Calculated properties

Crystal & Symmetry & System & Method & Remark & Volume [Å³/atom] & experimental value \\
\hline
ZnCaO$_{2}$ & R$\bar{3}$m, rhombohedral & R$\bar{3}$m configuration, 25% heteroatomic pairs & SevenNet-0 (machine-learned potential) & - & 12.0 & - \\
Ga$_{5}$BAs$_{6}$ & Pmm2, orthorhombic & - & PET-OMAD-S (machine-learned potential) & - & 21.0 & - \\
ordered In$_{0.5}$Al$_{0.5}$As$_{0.5}$Sb$_{0.5}$ & P3m1, trigonal & - & PBE+D3(BJ) & - & 29.0 & - \\
TiSi2O6 & C2 & -1.5% biaxial strain in the (001) plane & DFT (LDA) & - & 12.8 & - \\
RuRh & C2/m & +0.8% biaxial strain in the (100) plane & PET-MAD-S 1.6 (machine-learned potential) & - & 13.7 & - \\
ordered Mg$_{0.5}$Cd$_{0.5}$SnO$_{3}$ & R3, rhombohedral & +2% axial strain in the [1$\bar{1}$00] direction & MACE-MPA-0 (machine-learned potential) & - & 12.6 & - \\
Hf4CN & I-4m2 & -0.75% biaxial strain in the (001) plane & PET-OMat-S (machine-learned potential) & - & 16.1 & - \\
InPt$_{5}$As & P4/mmm, tetragonal & +3% biaxial strain parallel to (100) & MACE-MPA-0 (machine-learned potential) & - & 17.0 & - \\
MnP-type NiGe & - & P = 9 GPa & DFT-PBE & - & 13.0 & NiGe (Pnma) at ambient pressure: volume 13.40 Å³/atom (diffraction) \\
Ag$_{2}$O & Fm$\bar{3}$m, cubic & - & DFT-PBE & - & 16.2 & Ag2O (Pn-3m): volume 17.98 Å³/atom (diffraction) \\
MoCr$_{2}$N$_{3}$ & P$\bar{3}$m1, trigonal & - & DFT-PBEsol & - & 9.0 & - \\
ordered PbZr$_{0.5}$Ti$_{0.5}$O$_{3}$ & P4mm, tetragonal & - & PET-MAD-S 1.6 (machine-learned potential) & - & 13.7 & - \\
AlCuCo & P3m1, trigonal & - & EAM (force field) & doubtful: it relaxed to a cell whose proportions differ from the given one's by over 8% & 13.1 & - \\
Ba2TiSnO6 & P4/mmm & -1.5% biaxial strain in the (001) plane & DFT-PBE & - & 13.6 & - \\
SnPbSSe & R3m, rhombohedral & P = 2 GPa & PET-OMAD-S (machine-learned potential) & - & 25.1 & - \\
TaTi$_{2}$KO$_{6}$ & P4mm, tetragonal & - & DFT-PBE & not the ground state & 14.3 & - \\
paraelectric TaLiO$_{3}$ & - & - & DFT-PBEsol & - & 10.6 & TaLiO3 (R3c): volume 10.56 Å³/atom (diffraction) \\
NiSc$_{3}$Si$_{3}$ & C2/m, monoclinic & - & DFT-PBE & - & 16.8 & - \\
SrCaF4 & R-3m & - & DFT-PBEsol & - & 14.6 & - \\
ZrBaPCl & R3m, rhombohedral & - & PET-OMat-S (machine-learned potential) & - & 25.8 & - \\
In$_{2}$BiAu$_{6}$Pd & P3m1, trigonal & - & DFT-PBE & - & 22.0 & - \\
rock-salt HfC & Fm-3m & - & DFT (r2SCAN) & - & 12.4 & - \\
ordered AlP$_{0.25}$As$_{0.75}$ & Pmm2, orthorhombic & +2.25% biaxial strain parallel to (001) & GFN1-xTB (tight binding) & - & 21.9 & - \\
InCo$_{4}$Tm$_{7}$Ge$_{12}$ & P4/m, tetragonal & - & DFT-PBE & - & 18.4 & - \\
TaBaO$_{3}$ & Pm$\bar{3}$m, cubic & -2% biaxial strain parallel to (111) & r2SCAN+rVV10 & - & 13.4 & - \\
CoGe$_{2}$ & Cmce, orthorhombic & - & DFT (r2SCAN) & - & 14.1 & - \\
chromite (Cr$_{2}$FeO$_{4}$) & - & +1% axial strain in the [110] direction & PET-OMat-S (machine-learned potential) & - & 11.2 & unstrained Cr2FeO4 (Fd-3m): volume 10.50 Å³/atom (diffraction) \\
cubic PbZrO3 & Pm-3m & - & DFT-PBE & - & 14.6 & PbZrO3 (Pbam): volume 14.25 Å³/atom (300 K, diffraction) \\
Ag$_{4}$Li$_{2}$O$_{3}$ & P$\bar{3}$m1, trigonal & P = 8 GPa & DFT-PBEsol & - & 11.4 & - \\
NiPtCo$_{2}$Si$_{4}$ & Pm, monoclinic & -2.4% axial strain in the [010] direction & DFT (r2SCAN) & - & 12.4 & - \\
pyrite-type RuO$_{2}$ & - & P = 6 GPa & DFT-PBEsol & - & 9.2 & RuO2 (P42/mnm) at ambient pressure: volume 10.46 Å³/atom (diffraction) \\
ordered Cd$_{0.5}$Hg$_{0.5}$Te & P3m1, trigonal & - & r2SCAN+D3(BJ) & - & 34.7 & - \\